Zr₂RuPd in Fm3̄m by r2SCAN meta-GGA → ρ 9.020 g cm⁻³, mean NN distance 2.857 Å, length of lattice vector a 6.597 Å, Zr-site bond length averaged over the 8 nearest neighbours 2.857 Å
L12 Ni₃Sn in Pm3̄m by r2SCAN meta-GGA → ρ 9.757 g cm⁻³, mean NN distance 2.608 Å, length of lattice vector a 3.688 Å, Sn-site bond length averaged over the 12 nearest neighbours 2.608 Å; vs measured: a = 3.735 Å (diffraction)
In₂Ga₂N₃Sb in Amm2 by r2SCAN meta-GGA → ρ 6.329 g cm⁻³, mean NN distance 2.115 Å, length of lattice vector a 3.342 Å, cell parameter along the b axis 7.730 Å, c-axis lattice parameter 10.82 Å, N-site bond length averaged over the 4 nearest neighbours 2.159 Å
Zr₃S₄Se₂ in Cm by r2SCAN+rVV10 → ρ 4.335 g cm⁻³, mean NN distance 2.587 Å, length of lattice vector a 13.60 Å, cell parameter along the b axis 3.712 Å, c-axis lattice parameter 8.786 Å, angle β between the conventional lattice vectors a and c 104.8 °
TiHf2S4Se2 in P-3m1 by rVV10 → ρ 5.618 g cm⁻³, mean NN distance 2.562 Å, length of lattice vector a 3.644 Å, c-axis lattice parameter 17.76 Å, Hf-site bond length averaged over the 6 nearest neighbours 2.619 Å
Ce2Co2Si5Ge in Amm2 by r2SCAN meta-GGA → ρ 6.267 g cm⁻³, mean NN distance 2.395 Å, length of lattice vector a 5.829 Å, cell parameter along the b axis 5.823 Å, c-axis lattice parameter 9.541 Å, average nearest-neighbor distance for germanium atoms 2.298 Å
ZnIn₂SnSb₄ in I4̄2m by r2SCAN meta-GGA → ρ 5.603 g cm⁻³, mean NN distance 2.725 Å, length of lattice vector a 6.431 Å, c-axis lattice parameter 12.91 Å, Sb-site bond length averaged over the 4 nearest neighbours 2.790 Å
RuAuZnSn in F4̄3m by r2SCAN meta-GGA → ρ 12.28 g cm⁻³, mean NN distance 2.767 Å, length of lattice vector a 6.389 Å, Au-site bond length averaged over the 8 nearest neighbours 2.767 Å
Ba₃SiSe₂S₂O in Cm by r2SCAN meta-GGA → ρ 4.245 g cm⁻³, mean NN distance 2.369 Å, length of lattice vector a 8.713 Å, cell parameter along the b axis 9.421 Å, c-axis lattice parameter 6.509 Å, angle β between the conventional lattice vectors a and c 96.79 °
SnGeSc₂S₅ in R3m by rVV10 → ρ 3.515 g cm⁻³, mean NN distance 2.558 Å, length of lattice vector a 3.756 Å, c-axis lattice parameter 51.22 Å, Sc-site bond length averaged over the 6 nearest neighbours 2.626 Å
WPtHg in P4/nmm by DFT (PBEsol) → ρ 18.76 g cm⁻³, mean NN distance 2.734 Å, length of lattice vector a 2.795 Å, c-axis lattice parameter 13.14 Å, Hg-site bond length averaged over the 12 nearest neighbours 3.058 Å
In₂O in P6₃mc by r2SCAN meta-GGA → ρ 6.751 g cm⁻³, mean NN distance 2.414 Å, length of lattice vector a 3.206 Å, c-axis lattice parameter 13.57 Å, In-site bond length averaged over the 3 nearest neighbours 2.422 Å; vs measured: In2O (phase not stated): density = 6.99 g/cm³
A15 Zr₃Sn by DFT (PBEsol) → ρ 7.559 g cm⁻³, mean NN distance 2.865 Å, length of lattice vector a 5.566 Å, Sn-site bond length averaged over the 12 nearest neighbours 3.111 Å; vs measured: a = 5.65 Å (A15, rapidly quenched)
CaZrO₃ in R3̄c by r2SCAN meta-GGA → ρ 4.526 g cm⁻³, mean NN distance 2.134 Å, length of lattice vector a 5.706 Å, c-axis lattice parameter 14.00 Å, Ca-site bond length averaged over the 3 nearest neighbours 2.300 Å; vs measured: CaZrO3 (perovskite type, Pnma): density = 4.621 g/cm³ (X-ray cell volume)
AuCuHgSiS4 in I-4 by r2SCAN meta-GGA → ρ 6.252 g cm⁻³, mean NN distance 2.267 Å, length of lattice vector a 5.580 Å, c-axis lattice parameter 10.53 Å, Au-site bond length averaged over the 4 nearest neighbours 2.503 Å
PtAu in P4/nmm, (4+4) SL by r2SCAN meta-GGA → ρ 19.88 g cm⁻³, mean NN distance 2.800 Å, length of lattice vector a 2.834 Å, c-axis lattice parameter 16.31 Å, average distance d_avg from Au to the 12 nearest atoms 2.895 Å, average distance d_avg from Pt to the 12 nearest atoms 2.807 Å
MoCo₆Ga in P4/mmm by r2SCAN meta-GGA → ρ 9.813 g cm⁻³, mean NN distance 2.493 Å, length of lattice vector a 4.995 Å, c-axis lattice parameter 3.521 Å, average distance d_avg from Co to the 12 nearest atoms 2.495 Å
zinc blende MgSe in F4̄3m by r2SCAN meta-GGA → ρ 3.275 g cm⁻³, mean NN distance 2.572 Å, length of lattice vector a 5.939 Å, shortest distance between magnesium and a neighbouring atom 2.572 Å; vs measured: MgSe (rock salt, Fm-3m): density = 4.21 g/cm³
Cd₂Be₃S₃Se₂ in Imm2 by r2SCAN meta-GGA → ρ 4.321 g cm⁻³, mean NN distance 2.252 Å, length of lattice vector a 3.698 Å, cell parameter along the b axis 3.756 Å, c-axis lattice parameter 28.00 Å, Be-site bond length averaged over the 4 nearest neighbours 2.198 Å
MgCd2ZnSe4 in Cm by HSE06 hybrid DFT → ρ 4.873 g cm⁻³, mean NN distance 2.547 Å, length of lattice vector a 15.66 Å, cell parameter along the b axis 4.230 Å, c-axis lattice parameter 7.337 Å, angle β between the conventional lattice vectors a and c 117.9 °
TiIr₅P in P4/mmm by r2SCAN meta-GGA → ρ 17.21 g cm⁻³, mean NN distance 2.492 Å, length of lattice vector a 3.902 Å, c-axis lattice parameter 6.590 Å, avg. 1NN shell distance (Ir site) 2.600 Å
PtAlGe in F-43m by r2SCAN meta-GGA → ρ 9.403 g cm⁻³, mean NN distance 2.566 Å, length of lattice vector a 5.927 Å, Ge-site bond length averaged over the 4 nearest neighbours 2.566 Å
BeHgZn₂Te₄ in P4̄m2 by HSE06 hybrid DFT → ρ 6.150 g cm⁻³, mean NN distance 2.616 Å, length of lattice vector a 4.303 Å, c-axis lattice parameter 12.40 Å, Be-site bond length averaged over the 4 nearest neighbours 2.516 Å
Tl₂SnSTe₂ in P3m1 by r2SCAN meta-GGA → ρ 7.427 g cm⁻³, mean NN distance 3.019 Å, length of lattice vector a 4.292 Å, c-axis lattice parameter 11.42 Å, Tl-site bond length averaged over the 6 nearest neighbours 3.238 Å